Computed values

formula, symmetry, system, experimental value, method, remark, result
BaYFeNiO5, "P4mm, #99", -, -, vdW-DF, -, density of states within about 0.2 eV of the Fermi level 0.395 states/eV per atom; spin polarisation near the Fermi level -19.84 %; largest spin moment on one atom 3.580 μB
CaCrRh2, "P4/mmm, #123", at 6 GPa, -, WC, -, density of states within about 0.2 eV of the Fermi level 0.764 states/eV per atom; mean Fermi velocity 3.282 10⁵ m/s; spin polarisation near the Fermi level 31.88 %; largest spin moment on one atom 1.720 μB
PuRh2Si2, I4/mmm, -, -, DFT-HSE06, "not the ground state; doubtful: the cells may be in different spin or electronic states, so their differences needn't come from the stated change", density of states within about 0.2 eV of the Fermi level 0.339 states/eV per atom; spin polarisation near the Fermi level 9.40 %; largest spin moment on one atom 4.839 μB
TaPt6Sn, "P4/mmm, #123", on the lattice of TaPt6Ga, -, optB88-vdW, -, density of states within about 0.2 eV of the Fermi level 0.553 states/eV per atom
PdAlCl6, "P-1, #2", -, -, DFT-PBEsol, "doubtful: the average over energy may be far from the value at the Fermi level itself, and can even change the other way", density of states within about 0.2 eV of the Fermi level 0.647 states/eV per atom
Nb5Ta, "P-62m, #189", on the lattice of Hf5Ta, -, HSE12s+SOC, -, density of states within about 0.2 eV of the Fermi level 1.457 states/eV per atom
ErP, "Fm-3m, #225", -, ordered moment = 5.7 μB (for Er), WC, "not the ground state; doubtful: the run may have ended in a false, metastable or unconverged electronic or spin state", density of states within about 0.2 eV of the Fermi level 8.389 states/eV per atom; mean Fermi velocity 0.356 10⁵ m/s; spin polarisation near the Fermi level -95.82 %; largest spin moment on one atom 2.675 μB
Ti2SSeTe2, "R3m, #160", on the lattice of Mo2SSeTe2, -, r2SCAN+D3(BJ), -, density of states within about 0.2 eV of the Fermi level 0.588 states/eV per atom
Y3Rh2AuIn3, P-62m, -, -, DFT-r2SCAN, -, density of states within about 0.2 eV of the Fermi level 0.602 states/eV per atom
CaCoGe, "P4/nmm, #129", at 9 GPa, -, WC, -, density of states within about 0.2 eV of the Fermi level 0.644 states/eV per atom
antiperovskite Co4N, -, at 16 GPa, "Co4N (Pm-3m): ordered moment = 1.75 μB (film, for Co, 17 K, polarised neutron reflectivity at 0.5 T)", vdW-DF2, -, density of states within about 0.2 eV of the Fermi level 1.430 states/eV per atom; spin polarisation near the Fermi level -76.85 %; largest spin moment on one atom 1.879 μB
Ti3TaCd2C2, P3m1, on the lattice of Ti3TaIn2C2, -, SCAN, -, density of states within about 0.2 eV of the Fermi level 0.557 states/eV per atom
Ni2AgCu5, Pmm2, -, -, DFT-PBEsol, -, density of states within about 0.2 eV of the Fermi level 0.506 states/eV per atom
FeCoPt6, "I4/mmm, #139", -, -, rMS-RPBEl, -, density of states within about 0.2 eV of the Fermi level 0.865 states/eV per atom; spin polarisation near the Fermi level 9.43 %; largest spin moment on one atom 3.293 μB
YWO4, Cmmm, +3% biaxial strain in the (010) plane, -, DFT (LDA), -, "density of states within about 0.2 eV of the Fermi level 0.411 states/eV per atom; energy relative to the unstrained cell 37.01 meV/atom; mean in-plane stress, positive in tension 14.98 GPa"
Ti6In2N, "P-3m1, #164", at 3 GPa, -, r2SCAN+SOC, -, density of states within about 0.2 eV of the Fermi level 1.053 states/eV per atom